Crystal & Space group & Method & Bulk modulus [GPa] & measured \\
\hline
Sc$_{2}$NS & #194 & DFT (r2SCAN) & 149 & - \\
NbMoO$_{4}$ & #65 & r2SCAN+U & 222 & - \\
SbAs$_{3}$Te$_{6}$ & #8 & DFT (PBEsol) & 29 & - \\
La$_{2}$Ni$_{3}$Ga$_{5}$ & #72 & DFT (r2SCAN) & 99 & - \\
LuIrCu & Imma & DFT (r2SCAN) & 166 & - \\
SrSeO$_{4}$ & #88 & DFT (r2SCAN) & 77 & - \\
PrZn$_{11}$ & #141 & DFT (r2SCAN) & 94 & - \\
MnCr$_{2}$Se$_{4}$ & #12 & DFT (r2SCAN) & 62 & - \\
CdZn$_{2}$O$_{3}$ & #36 & r2SCAN+rVV10 & 139 & - \\
matlockite-type BaBrF & P4/nmm & r2SCAN+rVV10 & 45 & bulk modulus 42 GPa (powder, high-pressure X-ray diffraction) \\
InSnTe$_{2}$ & #166 & DFT (r2SCAN) & 44 & - \\
Sc$_{2}$Tc & #139 & DFT (PBEsol) & 82 & - \\
Sc$_{4}$NiIr$_{3}$ & #139 & DFT (r2SCAN) & 161 & - \\
Fe2Pt3Al & Cmmm & DFT (r2SCAN) & 212 & - \\
Dy$_{5}$Hg$_{2}$Bi & #140 & DFT (r2SCAN) & 63 & - \\
CaAu$_{3}$Sn$_{2}$ & #62 & DFT (r2SCAN) & 67 & - \\